formula, symmetry, case, theory, remark, result, experiment
rhombohedral ordered Sn0.4Ge0.2Si0.4, "R3m, rhombohedral", -, DFT (PBE), -, density of states within about 0.2 eV of the Fermi energy 0.213 states/eV per atom, -
hexagonal MoC, "P63/mmc, hexagonal", under 10 GPa, PET-MAD-S 1.6 (machine-learned potential), -, cell volume per atom 10.1 A^3/atom, -
GaGe, I-4m2, -, PET-OMAD-S (machine-learned potential), -, E_form 0.09 eV per atom, -
trigonal AlIn5N6, "P3m1, trigonal", "(0001) biaxial strain, ε = -1.5%", DFT (PBE), -, strain component in the direction normal to (0001) 1.019 %, -
trigonal GaIn2As3, "P3m1, trigonal", -, DFT (PBE), -, cell parameter a 4.277 angstrom; c-axis lattice parameter 10.49 angstrom; density 5.236 g/cm3; mean nearest-neighbor separation 2.584 angstrom, -
Ga3PAs2, Pmm2, -, DFT (LDA), -, directional harmonic mean hole mass ⟨1/mh*⟩⁻¹ 0.112 m_e, -
GeO, -, nanosheet, HSE03, -, calculated bandgap 3.01 eV, -
Pb2SnTiO6, P4/mmm, -, DFT (PBEsol), -, cell volume per atom 12.8 A^3/atom, -
SnGe, P63mc, -, PET-MAD-S 1.6 (machine-learned potential), -, cell volume per atom 29.1 A^3/atom, -
monoclinic Al4GaYN6, "Cm, monoclinic", -, rSCAN, -, conduction-band effective mass 0.29 m_e, -
cubic Ni, "Fm-3m, cubic", -, DFT (PBEsol), -, density of states within about 0.2 eV of the Fermi energy 1.663 states/eV per atom; mean magnitude of the group velocity on the Fermi surface 2.838 10⁵ m/s; spin polarisation near the Fermi level -79.33 %; modulus of rigidity (Hill average) 106.5 GPa; isotropic Young's modulus in the Voigt–Reuss–Hill (VRH) scheme 276.4 GPa; C11 315.9 GPa, "shear modulus 80 GPa, Young's modulus 210 GPa (approximate), C11 250 GPa (single crystal, 298 K, demagnetised)"
AlGa5P6, Cm, -, PBEsol+D3(BJ), -, calculated bandgap 1.55 eV, -
cristobalite-type GeO2, "P41212, tetragonal", "(110) biaxial strain, ε = +1.6%", PW91, -, calculated lowest direct bandgap 3.473 eV, "unstrained GeO2 (rutile, P42/mnm): band gap 4.68 eV (10 K, optical absorption)"
orthorhombic Ti2LaKO6, "Amm2, orthorhombic", -, DFT (r2SCAN), -, calculated bandgap 2.26 eV, -
tetragonal PbCsBr2I, "P4/mmm, tetragonal", "(100) biaxial strain, ε = +1.6%", DFT (PBEsol), -, c-axis lattice parameter 6.383 angstrom; density 4.659 g/cm3; mean nearest-neighbor separation 3.244 angstrom; d_min(Pb–first shell) 2.929 angstrom; longest Pb–neighbour distance in the first coordination sphere 3.192 angstrom; strain component in the direction normal to (100) -0.385 %, -
trigonal ordered Zn0.25Cd0.75S0.5Se0.5, "P3m1, trigonal", -, DFT (PBEsol), -, E_form -0.61 eV per atom, -
tetragonal SnBaF4, -, "+3% strain along [110], no Poisson relaxation", PBE+D3(BJ), -, calculated lowest direct bandgap 3.511 eV, -
rhombohedral MnLiPO4, "R-3, rhombohedral", -, hybrid DFT (HSE06), not the ground state, magnetic moment per atom 0.71 μB/atom, -
orthorhombic ordered Mg0.5Hg0.5Se0.5Te0.5, "Pmm2, orthorhombic", cell parameters taken from MgMnSeTe, DFT (LDA), -, conduction-band effective mass 0.07 m_e, -
trigonal ordered Cd0.25Hg0.75S0.5Se0.5, "P3m1, trigonal", -, PET-OMAD-S (machine-learned potential), -, E_form -0.29 eV per atom, -
β-NaS, -, under 4 GPa, DFT (PBE), -, lowest ω_opt(Γ) (< 0 if imaginary) 86.22 cm^-1; average high-frequency dielectric constant 4.402; zero-frequency electronic refractive index (directional average) 2.098, -
cubic SnPtCdLi, "F-43m, cubic", -, DFT (PBEsol), -, C44 56.34 GPa; Poisson's ratio (Voigt–Reuss–Hill average) 0.363, -
ZrTa2NbN4, Cmmm, at 3 GPa, DFT (r2SCAN), -, longest N–neighbour distance in the first coordination sphere 2.228 angstrom; (V − V0)/V0 -0.921 %, -
CuAu-ordered In0.5Ga0.5Sb, -, -, DFT (LDA), -, lowest ω_opt(Γ) (< 0 if imaginary) 41.24 cm^-1, -
tetragonal CuTa, "P4/nmm, tetragonal", -, DFT (PBE), -, density of states within about 0.2 eV of the Fermi energy 0.946 states/eV per atom; mean magnitude of the group velocity on the Fermi surface 3.157 10⁵ m/s, -
monoclinic ordered ScGa0.5Al0.5O3, "Cm, monoclinic", -, PBE0, -, calculated bandgap 6.06 eV, -
orthorhombic Fe2SmBSi, "Cmcm, orthorhombic", -, DFT (PBE), -, cell volume per atom 14.2 A^3/atom, -
monoclinic NiPtCo2Si4, "Pm, monoclinic", under 1.5 GPa, DFT (PBE), -, cell volume per atom 12.7 A^3/atom, -
wurtzite AlSb, P63mc, -4.5% biaxial strain in the (0001) plane, DFT (LDA), -, conduction-band effective mass 0.26 m_e, unstrained AlSb (F-43m): electron mass 0.39 m_e (300 K)
Ti4CN3, P-3m1, -, DFT (PBEsol), -, calculated bandgap 0.00 eV, -
orthorhombic ordered Ge0.8Si0.2, "Imma, orthorhombic", "(010) biaxial strain, ε = -1.5%", DFT (PBEsol), -, elastic strain energy 5.418 meV/atom; average in-plane stress (tensile positive) -2.619 GPa, -
trigonal Pb5C3Ge2, "P3m1, trigonal", -, SCAN, -, density of states within about 0.2 eV of the Fermi energy 0.232 states/eV per atom, -